First-principles data

According to PBEsol, the Br$_{\mathrm{S}}$ defect (site 3 of 4) in HfZrS$_{2}$Se$_{2}$ (space group P3m1, #156) (sublattice concentration 1/12) (remark: doubtful) has a theoretical widest gap near the Fermi level of 0.253 eV.
According to LDA, the (001) facet of SrOsO$_{3}$ (space group C2/m, #12) (d$_{slab}$ = 8.2 Å) has a theoretical band gap of 0.19 eV.
According to MACE-MPA-0 (machine-learned potential), the (101) facet of Rb$_{2}$Hg$_{2}$SnI$_{4}$ (space group I4/mmm, #139) (d$_{slab}$ = 12.5 Å) has a surface energy of 0.06 J/m².
According to LDA, Sr$_{2}$Zn$_{6}$In (space group P-3m1, #164) (remark: doubtful: it includes the strain energy of another functional's geometry) has an energy of formation of -0.21 eV per atom.
According to r2SCAN, Ca3PbGe2O8 (space group C2) has a bulk modulus of 95 GPa.
According to MACE-MPA-0 (machine-learned potential), FePdSb$_{4}$ (space group P2$_{1}$/c, #14) has a volume of 21.8 Å³ per atom.
At the r2SCAN level, the (100) surface of FeSb2O6 (space group P42/mnm) (7.0 Å film) shows a net moment of 0.47 μB per atom.
At the HSE06 level, the (11-20) facet of Mg$_{2}$Ag$_{3}$In (space group P-3m1, #164) (d$_{slab}$ = 4.7 Å) shows a work function of 3.97 eV.
According to r2SCAN, the Hf$_{\mathrm{Zr}}$ defect (13-fold site) in Co$_{2}$Zr$_{3}$Si$_{4}$ (space group C2/m, #12) (sublattice concentration 1/9) has a lattice constant a of 9.934 Å, a lattice constant b of 3.867 Å, a lattice constant c of 7.496 Å, a mean distance from the doped site to its 13 nearest neighbours of 2.851 Å and a change in volume per atom of -0.329 %.
At the AM05 level, the (101) surface of PtAuSn4 (space group P4/mmm) (11.4 Å film) (remark: doubtful: it includes the strain energy of another functional's geometry) shows a surface energy of 0.56 J/m².
According to r2SCAN, Ti substituting for Hf in HfTaV2Ge2 (space group P4mm) (1 in 4) has a density of states within about 0.4 eV of the Fermi level of 0.441 states/eV per atom.
At the r2SCAN level, δ-TiCu shows a lattice constant a of 2.735 Å, a lattice constant c of 3.764 Å, a density of 6.571 g/cm³, a mean distance to the nearest neighbour of 2.699 Å and a mean distance from Ti to its 12 nearest neighbours of 2.711 Å. In experiments on it, a = 3.14, c = 2.856 Å (diffraction). In experiments on TiCu (amorphous), the density is 6.25 g/cm³.
At the PBEsol level, the v$_{\mathrm{N}}$[0] defect in Ta$_{4}$Al$_{2}$CN (space group P-3m1, #164) (supercell size: 32 atoms) shows a density of states within about 0.4 eV of the Fermi level of 0.366 states/eV per atom.
According to BEEF-vdW, the (110) facet of Sc$_{3}$Co$_{2}$Pd (space group P4/mmm, #123) (d$_{slab}$ = 8.9 Å) (remark: doubtful: it includes the strain energy of another functional's geometry) has a surface energy of 1.58 J/m².
At the OFR2 level, a neutral Al vacancy in Ti4AlSnC2 (space group P-6m2) (32-atom cell, from the pure elements) (remark: doubtful: it includes the strain energy of another functional's geometry) shows a defect formation energy of 2.96 eV.
At the vdW-DF level, CoCrS$_{2}$Br$_{2}$ (space group P2$_{1}$/m, #11) shows a largest spin moment on one atom of 2.842 μB.
At the r2SCAN+D3(BJ)-ATM level, the (11-20) facet of Hg$_{2}$ZnTe$_{3}$ (space group P3m1, #156) (d$_{slab}$ = 6.7 Å) shows a surface energy of 0.28 J/m².
At the PBEsol level, Ca$_{2}$LaTaO$_{6}$ (space group C2/m, #12) shows a hole mass (harmonic mean over directions) of 2.181 m_e, a shear modulus (Hill average) of 52.29 GPa, a Young's modulus (Hill average) of 139.3 GPa, a Poisson's ratio (Hill average) of 0.333 and a longitudinal speed of sound in a polycrystal of 5.965 km/s.
According to HSE06, a neutral O vacancy (site 6 of 8) in Mg3CdZn4O8 (space group P3m1) (48-atom cell) has a theoretical widest gap near the Fermi level of 2.469 eV and a theoretical gap between filled and empty levels of 2.469 eV.
At the PBEsol level, the (100) facet of Nb$_{2}$Pd (space group I4/mcm, #140) (d$_{slab}$ = 12.6 Å) shows a surface energy of 2.14 J/m².
According to r2SCAN-L, the (110) surface of TiMo2Al (space group F-43m) (11.0 Å film) has a density of states within about 0.2 eV of the Fermi level of 0.745 states/eV per atom.
At the MACE-MPA-0 (machine-learned potential) level, Au3GaSn (space group P21/m) shows a shear modulus (Hill average) of 10.21 GPa, a Young's modulus (Hill average) of 29.12 GPa, a Poisson's ratio (Hill average) of 0.426, a longitudinal speed of sound in a polycrystal of 2.554 km/s, a transverse speed of sound in a polycrystal of 0.915 km/s and an elastic Debye temperature of 111.8 K.
According to PET-OMat-S (machine-learned potential), NaAlSe2 (space group I-42d) has a lowest optical phonon at the zone centre (negative if imaginary) of 57.39 cm⁻¹.
According to WC, Pb$_{2}$Cd$_{6}$Se$_{4}$TeS$_{3}$ (space group Fmm2, #42) (remark: doubtful) has a hole mass (harmonic mean over directions) of 1.388 m_e.
At the r2SCAN level, the (010) facet of Nb$_{5}$V (space group C2/m, #12) (d$_{slab}$ = 20.4 Å) shows a density of states within about 0.2 eV of the Fermi level of 1.369 states/eV per atom.
According to r2SCAN, Ir$_{8}$Pt (space group C2/m, #12) has a volume of 14.3 Å³ per atom.
According to PBEsol, the (110) surface of PtPd3P (space group C2/m) (10.6 Å film) has a work function of 4.80 eV.
At the HSE06 level, the (11-20) surface of La3N2S (space group P-3m1) (5.7 Å film) (remark: doubtful: it includes the strain energy of another functional's geometry) shows a surface energy of 1.29 J/m².
At the mBEEF level, BaSr2Zr2PbO9 (space group P3m1) shows a mean electron mass of 0.62 electron masses.
At the HSE06 level, Ti$_{6}$CSb (space group R-3, #148) shows a density of states within about 0.4 eV of the Fermi level of 0.433 states/eV per atom.
According to HISS, KNaGdTaO5 (space group P4/nmm) has a net moment of 0.78 μB per atom.
According to r2SCAN, the Ag$_{\mathrm{Au}}$ defect in AuCu$_{5}$Zn$_{2}$ (space group Pbam, #55) (sublattice concentration 1/4) has a substitution energy of 0.55 eV.